Calculated properties

diamond cubic Si (Fd-3m) by GGA-PBE → atomic volume 20.7 Å³/atom; vs expt.: volume 20.02 Å³/atom (diffraction)
Ge₂Bi₂Te₅ (Cm) by GGA-PBEsol (remark: doubtful: the gap is so narrow that the bands may be inverted) → mh* (harmonic average over directions) 0.190 mₑ
Zr₂SnPtS₈ (C2/m) by GFN1-xTB (tight binding) (remark: doubtful: it relaxed to a cell whose proportions differ from the given one's by over 8%) → atomic volume 19.0 Å³/atom
ordered WGe₀.₅Si₁.₅ (Amm2), neutral V_Si (next to 3 Ge, 2 Si and 5 W), 36-atom cell, from the pure elements by PET-OMat-S (machine-learned potential) → formation enthalpy 1.64 eV
SnBiSbTe₄ (R3m), sheet, 1 layer by rev-vdW-DF2 → heat of formation -0.16 eV atom⁻¹
InAlZnO4 (R3m), (11-20) surface, 8.2 Å film by PBE+D3 → electron affinity χ 4.49 eV
SnSi3O8 (Immm) by GGA-PBE → conduction-band effective mass 0.33 mₑ
TiVSi₄ (Amm2), (010) slab, 3.5 Å film by GGA-PBEsol → density of electronic states g(E) within roughly 0.2 eV on either side of the Fermi level 1.222 states/eV per atom